DFT results

compound; space group; case; method; remark; result; lab value
Ag2CuSn; I-4m2; -; GGA-PBEsol; -; bulk resistivity at room temperature 9.4 micro-ohm cm; -
B2 GaCo; Pm-3m; using the CoAl cell parameters; GGA-PBEsol; -; "elastic modulus C44 131.6 GPa; maximum site-projected spin moment 0.000 μB; ħω_p (directional average) 4.317 eV; direction-averaged resistivity scaling figure of merit (ρ0λ) 13.60 10⁻¹⁶ Ω m²; polycrystalline Poisson's ratio ν (Hill average) 0.336; polycrystalline P-wave velocity 5.865 km/s"; -
hexagonal AuLuGe; P6_3mc; -; GGA-PBE; doubtful; density of states within about 0.2 eV of the Fermi energy 0.139 states/eV per atom; -
zinc-blende GaP; F-43m; -; GGA-PBEsol; -; "elastic modulus C44 66.67 GPa; polycrystalline Poisson's ratio ν (Hill average) 0.242; Vickers hardness predicted by an empirical model 7.957 GPa; polycrystalline P-wave velocity 6.104 km/s; polycrystalline shear wave velocity 3.561 km/s; Debye temperature derived from elastic moduli 432.4 K"; C44 70.47 GPa (single crystal, 300 K), Poisson's ratio 0.31 (single crystal), Knoop hardness 945 kgf/mm² (300 K), longitudinal speed of sound 6.32 km/s (298 K), transverse speed of sound 3.75 km/s, Debye temperature 450 K (zincblende)
cubic AlCuRu2; Fm-3m; -; GGA-PBEsol; -; "density of states within about 0.2 eV of the Fermi energy 1.192 states/eV per atom; Fermi-surface average of vF 3.629 10⁵ m/s; GH 101.3 GPa; modulus of elasticity (Hill average) 264.9 GPa; ħω_p (directional average) 6.644 eV; direction-averaged resistivity scaling figure of merit (ρ0λ) 5.283 10⁻¹⁶ Ω m²"; -
rock-salt sodium bromide; -; P = 2 GPa; PET-OMAD-S (machine-learned potential); -; mean atomic volume 24.1 Å^3/atom; NaBr (Fm-3m) at ambient pressure: volume 26.64 Å³/atom (diffraction)
hexagonal diamond Si; P63/mmc; -; GW (G0W0 from LDA); -; computed lowest direct bandgap 1.610 eV; Si (diamond, Fd-3m): smallest direct gap 3.4 eV (approximate)
ScInAlN3; P3m1; on the lattice of ScInGaN3; GW (G0W0 from PBE); -; computed lowest direct bandgap 3.245 eV; -